Q: What does PBE+D3(BJ) give for HgZnAsI (P3m1)?
A: The ΔHf is -0.2 eV per atom.

Task: estimate the PET-OMAD-S (machine-learned potential) result for Sn3S2Se (#164).
Answer: ΔHf -0.5 eV per atom

Q: What does DFT (PBEsol) give for AlB3N2P2 (#25) (remark: doubtful: it includes the strain energy of another functional's geometry)?
A: The ΔHf is -0.3 eV per atom.

Q: What does DFT (PBEsol) give for InAl2P2As (#156)?
A: The ΔHf is -0.4 eV per atom.

Q: What does MACE-MPA-0 (machine-learned potential) give for sodium peroxide (#221)?
A: The ΔHf is -0.8 eV per atom.
Measurements on Na2O2 (P-62m) find a formation enthalpy of -510.9 kJ/mol (298 K).

Q: What does DFT (PBE) give for Sr3Hf2ZrO9 (#123)?
A: The ΔHf is -3.3 eV per atom.

Q: What does DFT (LDA) give for palladium diarsenide (#15)?
A: The ΔHf is -0.3 eV per atom.

Task: estimate the PW91 result for LaGa2 (#191).
Answer: ΔHf -0.7 eV per atom
In experiments on LaGa2 (P6/mmm), the formation enthalpy is -208 kJ/mol (give or take 0.025, by direct synthesis calorimetry).

Task: estimate the DFT (PBE) result for Y3Ga2AlN6 (#8) (remark: doubtful: it includes the strain energy of another functional's geometry).
Answer: ΔHf -1.0 eV per atom

Task: estimate the PBE+D3(BJ) result for ReSTe (P-6m2).
Answer: ΔHf -0.1 eV per atom

Task: estimate the r2SCAN+D3(BJ) result for In2SeS (P-6m2) (remark: doubtful: it includes the strain energy of another functional's geometry).
Answer: ΔHf -0.7 eV per atom

Q: What does DFT (LDA) give for HTiS2 (Cmcm)?
A: The ΔHf is -1.2 eV per atom.

Task: estimate the DFT (PBEsol) result for HfTaN2 (#123).
Answer: ΔHf -1.5 eV per atom

Task: estimate the DFT (PBEsol) result for Pb2CGe (P3m1).
Answer: ΔHf 0.7 eV per atom

Q: What does PBE+U give for filled skutterudite EuOs4Sb12?
A: The ΔHf is -0.1 eV per atom.

Q: What does DFT (r2SCAN) give for B2NP (#156) (remark: doubtful: it includes the strain energy of another functional's geometry)?
A: The ΔHf is 0.0 eV per atom.